Simulation summary

1. GeS in No. 160: DFT (PBEsol) mean atomic volume 19.2 Å³ per atom [experiment: GeS (Pnma): volume 20.48 Å³/atom (diffraction)]
2. BeHgS2 in P-4m2: DFT (PBEsol) (remark: without LO-TO splitting) highest-frequency Γ mode without LO–TO splitting 531 cm⁻¹
3. hexagonal diamond Si in No. 194, +0.75% shear deformation between [1-100] and [11-20]: RPBE (remark: without LO-TO splitting) highest-frequency Γ mode without LO–TO splitting 495 cm⁻¹ [experiment: unstrained Si (4-layer polytype, P63/mmc): highest zone-centre phonon 516 cm⁻¹ (powder, Raman at room temperature)]
4. rock-salt NbC in No. 225, +0.75% [001] uniaxial strain: DFT (PBEsol) volumetric mass density 7.868 g/cm^3, avg. NN distance rNN 2.222 angstrom, shortest Nb–X distance (X in the first shell) 2.222 angstrom, maximum distance from Nb to its first-shell neighbors 2.242 angstrom, avg. transverse strain εT -0.113 % [experiment: unstrained NbC (face-centred cubic, Fm-3m): density 7.85 g/cm³ (theoretical density)]